First-principles data

Formula, Symmetry, System, experiment, Theory, Remark, Result
platinum digermanide, "Pnnm, no. 58", "(100) facet, 5.8 Å thick film", -, DFT (PBE), -, surface energy 1.38 J m⁻²
ordered Ta0.25Nb0.75, "Fm-3m, no. 225", -, -, DFT (PBE), -, electronic density of states near the Fermi level (within about 0.4 eV) 1.392 states/eV per atom; G_H 40.59 GPa; E_VRH 113.1 GPa; max. Γ phonon freq. (computed cell) 202.2 cm^-1; ΔH_mix from the Im-3m end members Ta and Nb -1.756 meV/atom; Poisson's ratio from the Hill-averaged bulk and shear moduli 0.393
ScInO3, "R3c, no. 161", "(11-20) facet, 5.4 Å thick film", -, DFT (PBEsol), -, calculated band-gap energy 2.05 eV
karrooite (magnesium dititanate), "Cmcm, no. 63", "(001) facet, 5.0 Å thick film", -, WC, -, conduction band minimum below the vacuum level 3.12 eV
InGaAl10N6P6, "P1, no. 1", -, -, DFT (PBEsol), -, enthalpy of formation -0.63 eV/atom
Co2NiSi6, "P-3m1, no. 164", "(11-20) facet, 5.7 Å thick film", -, DFT (PBE), -, nearest-neighbor distance averaged over all atoms 2.309 Å; slab thickness d between the centres of the outermost atoms 3.888 Å; separation of the closest pair of atoms 2.290 Å
ZrGe2Si3N8, "Pm, no. 6", -, -, DFT (PBEsol), -, electron band mass 0.47 m0
magnesium telluride, "Fm-3m, no. 225", -, "MgTe (wurtzite (B4), P63mc): formation enthalpy -208 kJ/mol (298 K)", PET-OMAD-S (machine-learned potential), -, enthalpy of formation -0.83 eV/atom
ordered Si0.5Ge0.5, "Pmma, no. 51", biaxial ε_∥ = -1.2% in (100) ∥ {110}_cubic, "Si0.5Ge0.5 (alloy, amorphous): optical gap 1.43 eV (film, hydrogenated a-Si,Ge:H, about 50 at.% Ge, magnetron sputtered, Tauc plot)", PBE0@PBE, -, calculated largest energy gap near the Fermi level 1.478 eV; calculated electronic gap between occupied and empty levels 1.478 eV
ZnSiS3, Cc, -, -, HSE06@PBE, -, calculated band-gap energy 3.55 eV
ordered Al0.25Ga0.75F3, "Im-3m, no. 229", -, -, DFT (PBEsol), -, enthalpy of formation -2.80 eV/atom
MoReS4, Pmma, "sheet, 1 layer", -, PBE+D3(BJ), -, cleavage energy E_cl 0.58 J m⁻²
ordered Hf0.5Ti0.5N, "P-6m2, no. 187", "(11-20) facet, 9.2 Å thick film", -, PET-OMAD-S (machine-learned potential), -, surface energy 2.62 J m⁻²
TiMoC, "P3m1, no. 156", "(11-20) facet, 6.0 Å thick film", -, DFT (PBE), -, nearest-neighbor distance averaged over all atoms 2.048 Å; slab thickness d between the centres of the outermost atoms 4.529 Å; separation of the closest pair of atoms 1.976 Å
CuSbPCl, P3m1, "sheet, 1 layer", -, PBEsol+D3, doubtful, conduction band minimum below the vacuum level 5.56 eV
ordered Sn0.25Si0.75C, "P3m1, no. 156", "(11-20) facet, 8.0 Å thick film", -, DFT (LDA), -, valence band maximum below the vacuum level 5.08 eV
ordered W0.5Mo0.5STe, "Cm, no. 8", "2D sheet, 2L", -, HSE06@PBE, -, conduction band minimum below the vacuum level 3.53 eV
rutile-type silicon(IV) oxide, -, "(100) facet, 6.4 Å thick film", SiO2 (phase not stated): electron affinity 0.9 eV, optB88-vdW, -, conduction band minimum below the vacuum level 4.57 eV
CoCu3, "Pmmm, no. 47", "(110) facet, 8.1 Å thick film", -, DFT (PBEsol), -, WF 5.00 eV
antiperovskite potassium auride oxide, -, -, volume 28.78 Å³/atom (diffraction), DFT (PBEsol), -, volume per atom 27.8 Å³/atom
copper germanium selenide, "Cc, no. 9", "(010) facet, 5.9 Å thick film", -, SevenNet-0 (machine-learned potential), -, surface energy 0.25 J m⁻²
TaMo, "Cmmm, no. 65", -, -, EAM (force field), -, volume per atom 16.6 Å³/atom
rock-salt indium(II) telluride, -, -, -, MACE-MPA-0 (machine-learned potential), -, G_H 14.99 GPa; E_VRH 39.46 GPa; C11 66.46 GPa; C12 20.54 GPa; C44 11.19 GPa; Poisson's ratio from the Hill-averaged bulk and shear moduli 0.317
ordered Ge0.8125Si0.1875, "Cm, no. 8", "neutral vacancy on the Ge sublattice (site 1 of 10), supercell of 32 atoms, under germanium-rich conditions", -, SevenNet-l3i5 (machine-learned potential), -, energy of formation 1.73 eV